First-principles data

Mo₂VReTe₈ [Imm2, no. 44], neutral vacant tellurium site (site 4 of 4), 24-atom cell, from the pure elements by SCAN+rVV10 (remark: doubtful: it includes the strain energy of another functional's geometry) → formation energy 1.65 eV
V₃Zn₂N [P4₁32, no. 213], (001) face, 8.1 Å film by PBEsol → surface energy 3.02 J/m2
Ti₆V₂CN₃ [Cm, no. 8] by PBEsol → density of states within about 0.4 eV of the Fermi level 0.626 states/eV per atom
CdAlSbS [R3m, no. 160], (11-20) face, 4.3 Å film by HISS → computed smallest direct gap 3.184 eV
TaMnIr2 [P4/mmm] by PBEsol → lattice constant a 3.872 Å, lattice constant c 3.766 Å
In₃N₂P [Cc, no. 9], neutral nitrogen-on-phosphorus antisite, 36-atom cell, from the pure elements by HSE06 (remark: doubtful: it includes the strain energy of another functional's geometry) → formation energy 1.01 eV
BeZnSe₂ [Pmc2₁, no. 26], neutral vacant selenium site (site 2 of 2), 32-atom cell by HSE06 → computed widest gap near the Fermi level 2.794 eV, computed gap between filled and empty levels 2.794 eV
MgIn₂GeN₄ [I-42m, no. 121], magnesium-site copper, 1 in 5 by PBEsol → substitution energy 3.50 eV
K₄ThO₄ [C2/m, no. 12] by r2SCAN+D3(BJ) (remark: doubtful: it includes the strain energy of another functional's geometry) → formation energy -2.28 eV/atom
Mg₂Ac₄Ni₂O₁₁N [Pm, no. 6], close pair by PBEsol (remark: doubtful: the moment doesn't fit the electron count, so bands are partly filled on this k-mesh) → net spin moment of the cell 1.851 μB, largest spin moment on one atom 0.268 μB
In₂AlF₆ [C2/m, no. 12], (010) face, 3.6 Å film by LDA → density of states within about 0.2 eV of the Fermi level 0.072 states/eV per atom
KSnF3 [P21/m], Na substituting for K, 1 in 6 by HSE06 → computed widest gap near the Fermi level 4.548 eV, computed gap between filled and empty levels 4.548 eV
Cu₂InSn [Pmmn, no. 59], (001) face, 14.2 Å film by HSE06 → density of states within about 0.2 eV of the Fermi level 0.304 states/eV per atom
In₁₂SnBi₃ [P4/mmm, no. 123], neutral vacant indium site (site 4 of 5), 32-atom cell, from the pure elements by PBEsol → formation energy 0.33 eV
SrInClBr₂ [P2₁/m, no. 11], neutral vacant chlorine site, 30-atom cell by HISS → net spin moment of the cell 1 μB
FrNa₂Bi, (010)-oriented slab, about 8 Å thick (on the ordered crystal's own axes), with Li for the outermost Na by TASK → electron affinity 1.11 eV
PbCdSnTe₃ [Imm2, no. 44], (010) face, 6.3 Å film by HSE06 (remark: doubtful: it includes the strain energy of another functional's geometry) → surface energy 0.09 J/m2
TaW₃Se₈ [Imm2, no. 44], selenium-site bromine (site 4 of 4), 1 in 16 by r2SCAN+D3(BJ) → lattice constant a 3.334 Å, lattice constant b 26.01 Å, lattice constant c 5.773 Å, mean distance from the doped site to its 3 nearest neighbours 2.612 Å, change in volume per atom 0.064 %
SnTe [Pnma, no. 62], isolated sheet, 1 layer by r2SCAN+rVV10 → cleavage energy 0.46 J/m2
Li₂PbO₃, (010)-oriented slab, about 14 Å thick by HISS+SOC → computed band gap 3.13 eV
double perovskite K₂LiAlH₆, lithium-site cobalt, 1 in 4 by r2SCAN → lattice constant a 7.693 Å, mean distance from the doped site to its 6 nearest neighbours 1.973 Å, change in volume per atom -2.681 %
tetragonal GeS₂ [I-42d, no. 122] by PBEsol → volume 23.4 Å³/atom; vs experiment: volume = 22.88 Å³/atom (diffraction)
CaZnO₂ [Pnma, no. 62] by HISS → mean electron effective mass 0.39 m_e
Ca₂Cd₂P₃ [C2/m, no. 12] by HSE06 → volume 22.4 Å³/atom